Sr2In (#62) by r²SCAN => flat-surface solar absorptance 47 %, plasmonic figure of merit −ε′/ε″ at 555 nm 0.55, reflectance at 555 nm 58 %, luminous transmittance in daylight (10 nm film) 35 %, difference in %R between polarizations (λ = 555 nm) 22 points, ω_p,mid/ω_p,max (principal values) 0.69
BaSrNCl (#11) by r2SCAN+rVV10 => V/N 24.9 Å^3/atom
nordenskiöldine (CaSn(BO3)2) by r²SCAN => V/N 11.0 Å^3/atom [experiment: volume = 10.96 Å³/atom (diffraction)]
PbSnI4 (C2/m) by rev-vdW-DF2 => formation energy per atom -0.58 eV per atom
Li2Cd3SiAs4 (C2) by r2SCAN with independent particles and r2SCAN's gap, where absorption reaches 1 per μm => photon energy at which the absorption coefficient reaches 1 μm⁻¹ 0.76 eV
rutile PdO2, spin-unpolarized by r2SCAN+rVV10 => volumetric mass density 7.23 g/cm³, cohesive energy (E_coh) 3.84 eV per atom, electronic density of states at the Fermi level N(E_F) 0.653 per eV per atom [experiment: PdO2 (rutile, P42/mnm): density = 7.44 g/cm³ (powder, pycnometric)]
RbB2F7 (#8) by r²SCAN => formation energy per atom -3.14 eV per atom
Mg2Ir5B2As (#127) by PBEsol, Reuss's bound at 300 K => B_R (300 K, PBEsol) 221.3 GPa